1. Li3Ti2O5 (C2/m, no. 12), wavelength: 633, thickness: 200: GGA-PBEsol lowest principal plasma energy 1.02 eV, photon-energy span of the optically clear window above the lowest-lying plasmon mode 1.10 eV, optical reflectance for 633 nm light 14 %, −ε1/ε2 at 633 nm 0.00, CIE 1976 lightness (L*) 41, colour coordinate a* 8
2. Rb2SnO2 (P21/m, no. 11): r²SCAN D_calc 4.15 g cm⁻³
3. Ba3Mn2Cd4Sb6 (P-3m1, no. 164): r2SCAN+rVV10 D_calc 6.00 g cm⁻³, formation energy ΔEcp relative to the most competing phases 27 meV atom⁻¹, cohesion energy 3.06 eV/atom
4. BiSI (Pmmn, no. 59): r2SCAN+rVV10 heat of formation -0.45 eV/atom; vs observed: BiSI (Pnma): formation enthalpy = -121.2 kJ/mol (powder, 298 K, EMF with an ionic-liquid electrolyte)
5. KGa2I2Br5 (P1): r2SCAN+rVV10 average volume per atom 35.1 Å3/atom
6. RbSrBiO3 (P63, no. 173): DD-r2SCANH with spin-orbit coupling minimum direct energy gap less the fundamental gap with the dielectric-dependent hybrid DD-r²SCANH 0.00 eV
7. AuTl2 (I4/mcm): r²SCAN heat of formation -0.04 eV/atom
8. CsCl-type TlBr (Pm-3m): HSE calculated minimum direct band gap 2.46 eV, calculated energy gap including spin-orbit interaction 1.79 eV; vs observed: smallest direct gap = 3.02 eV, band gap = 2.68 eV (cubic, 298 K)